1. A15 Mo$_3$Al (space group Pm-3n): v2-sregTM computed band-gap energy 0.0 eV [experiment: band gap 0 eV (a metal, no gap)]